{"formula": "AsAt3Ba3", "sg": "Pmmm", "xc": "HSE06", "theoretical band gap Eg [eV]": 1.80}
{"formula": "RbMgBe3F9", "sg": "R3", "xc": "r²SCAN", "theoretical band gap Eg [eV]": 8.30}
{"formula": "MnVOF4", "sg": "Cc", "xc": "PBE", "theoretical band gap Eg [eV]": 0.73}
{"formula": "Cs2AgInBr6 (cesium silver indium bromide)", "sg": "P4/mmm", "xc": "HSEsol", "theoretical band gap Eg [eV]": 0.00, "measured": "Cs2AgInBr6 (Fm-3m): optical gap = 2.36 eV (powder, diffuse reflectance)"}
{"formula": "Cr2O3 (chromia)", "sg": "Immm", "xc": "r2SCAN+U", "theoretical band gap Eg [eV]": 2.13, "measured": "Cr2O3 (R-3c): band gap = 3.35 eV"}
{"formula": "GaLaO6Y2", "sg": "Cmc21", "xc": "r²SCAN", "theoretical band gap Eg [eV]": 4.46}
{"formula": "Al2ClF6Tl", "sg": "P4bm", "xc": "HSE06", "theoretical band gap Eg [eV]": 4.99}
{"formula": "Ba2CaWO6 (barium calcium tungstate)", "sg": "C2/m", "xc": "PBE", "theoretical band gap Eg [eV]": 2.92, "measured": "Ba2CaWO6 (I4/m): band gap = 3.6 eV (powder, diffuse reflectance)"}